{"compound": "monoclinic In4Mg5Li6Cl20", "space_group": "P2_1/c", "method": "r2SCAN+rVV10", "ΔHf [eV atom⁻¹]": -1.89}
{"compound": "NiCuH2", "space_group": "R-3m", "method": "r2SCAN meta-GGA", "volumetric mass density [g/cm3]": 7.75, "signed distance to the hull of all other phases (positive above) [meV per atom]": 63, "cohesive energy Ec [eV atom⁻¹]": 3.25, "density of states at the Fermi level [per eV per atom]": 0.19}
{"compound": "PbGeO3", "space_group": "R-3", "method": "a calculation of effective masses (r2SCAN on HSE06's structure, without spin-orbit coupling)", "hole effective mass in the lightest direction [m₀]": 0.68, "mh* along the heaviest direction [m₀]": 1.55, "splitting between the top two valence bands at the VBM [eV]": 0.82, "minimum interband spacing to the next-higher band over near-edge electron states [eV]": 0.73, "minimum VB1–VB2 splitting over states near the VBM [eV]": 0.64}
{"compound": "CdGa2Ge2Te2I2", "space_group": "P-3m1", "method": "r2SCAN+D4", "magnetic moment [μB/atom]": 0.00}
{"compound": "K3Cu3P2", "space_group": "R-3m", "method": "r2SCAN meta-GGA", "high-frequency dielectric constant": 6.94}
{"compound": "hexagonal Ru3ULa2", "space_group": "P6_3/mmc", "method": "r2SCAN meta-GGA", "theoretical E_gap [eV]": 0.00}
{"compound": "RhO2", "space_group": "Pa-3", "method": "r2SCAN meta-GGA", "ΔHf [eV atom⁻¹]": -0.90, "experiment": "RhO2 (P42/mnm): formation enthalpy -244.9 kJ/mol (powder, 298.15 K, solid-state EMF cell)"}
{"compound": "trigonal Au2ScYGe2", "space_group": "P3m1", "method": "r2SCAN meta-GGA", "volume per atom [Å3/atom]": 19.8}